Calculated properties

compound & space group & system & experimental value & theory & remark & average volume per atom [Å³/atom] \\
\hline
cubic CaTiO3 & Pm-3m & - & CaTiO3 (Pnma): volume 11.18 Å³/atom (298 K, diffraction) & rigid-ion Morse (force field) & - & 11 \\
monoclinic ordered SnSe$_{0.5}$S$_{0.5}$ & Pm & 1 + 1 superlattice & - & rev-vdW-DF2 & - & 26 \\
orthorhombic Ca$_2$Pt$_2$Zn intermetallic & Immm & - & - & PET-OMAD-S (machine-learned potential) & - & 20 \\
tetragonal CaAg$_2$Ge$_2$ (calcium silver germanide) & I4/mmm & - & volume 20.49 Å³/atom (diffraction) & GGA-PBEsol & - & 20 \\
monoclinic ordered Si$_{0.5}$Ge$_{0.5}$S$_2$ & Pc & 2 + 2 superlattice & - & GGA-PBEsol & - & 23 \\
AlInB4 & Pmmm & 1 + 1 superlattice & - & LDA & - & 10 \\
orthorhombic ZrTaSiGe$_3$ & Pmm2 & 2 + 2 superlattice & - & GGA-PBEsol & - & 16 \\
tetragonal Mo2B & I4/mcm & - & volume 12.15 Å³/atom (diffraction) & r2SCAN+SOC & - & 12 \\
Ag2Au & P-3m1 & - & - & r²SCAN & - & 17 \\
orthorhombic Ti$_2$Ni$_2$SiGe & Pmc2$_1$ & 4 + 4 superlattice & - & PET-OMat-S (machine-learned potential) & - & 14 \\
triclinic SiGeSe$_2$S$_2$ & P1 & 1 + 1 superlattice & - & rVV10 & - & 26 \\
Pt2Co3Cu3 & R-3m & 2 + 2 superlattice & - & GGA-PBEsol & - & 12 \\
Y2Ag2SiGe & P-6m2 & 1 + 1 superlattice & - & HISS & - & 21 \\
La2CoPdGe4Si2 & P4mm & 2 + 2 superlattice & - & PET-OMat-S (machine-learned potential) & - & 19 \\
hexagonal zirconium monosulfide & P6$_3$/mmc & - & ZrS (P4/nmm): volume 19.88 Å³/atom (diffraction) & PET-MAD-S 1.6 (machine-learned potential) & - & 18 \\
rhombohedral molybdenum dioxide & R3m & - & MoO2 (P21/c): volume 10.96 Å³/atom (diffraction) & r2SCAN+rVV10 & - & 11 \\
cubic ordered Mg$_{0.75}$Zn$_{0.25}$Se & P$\bar{4}$3m & - & - & GGA-PBEsol & - & 25 \\
Bi2Se2ICl & P3m1 & 1 + 1 superlattice & - & rev-vdW-DF2 & - & 32 \\
orthorhombic AlGaSe$_3$ (aluminum gallium selenide) & Pmm2 & 2 + 2 superlattice & - & r²SCAN & - & 25 \\
AlGaN2 & P3m1 & 1 + 1 superlattice & - & HSE & - & 11 \\
hexagonal yttrium disilicide & P6/mmm & - & volume 17.71 Å³/atom (diffraction) & r²SCAN & - & 19 \\
Cu10InPb & Pmmm & - & - & MACE-MPA-0 (machine-learned potential) & - & 14 \\
Cu3Li & Pm-3m & - & - & LDA & - & 11 \\
orthorhombic MoPt$_2$Co intermetallic & Cmcm & - & - & EAM (force field) & - & 14 \\
TiNiPt2AlGa & Pmm2 & 2 + 2 superlattice & - & PET-OMat-S (machine-learned potential) & - & 14 \\
tetragonal Sc$_2$NiPd intermetallic & P4/mmm & 3 + 3 superlattice & - & GGA-PBEsol & - & 16 \\
hexagonal AgHgAl$_2$O$_4$ (silver mercury aluminum oxide) & P$\bar{6}$m2 & - & - & GGA-PBEsol & - & 12 \\
LaGaTeSe & Pm & 4 + 4 superlattice & - & MACE-MPA-0 (machine-learned potential) & - & 28 \\
tetragonal WNi$_3$ intermetallic & P4/mmm & - & - & PET-OMat-S (machine-learned potential) & - & 12 \\
Pd2AlCu & Pmmm & 3 + 3 superlattice & - & SG4 & - & 13 \\
monoclinic CuAgAlFeS$_4$ & P2 & 2 + 2 superlattice & - & GGA-PBEsol & not the ground state & 19 \\
monoclinic ordered Ta$_2$In$_{0.5}$Ga$_{0.5}$ & C2/m & - & - & PET-OMat-S (machine-learned potential) & - & 18 \\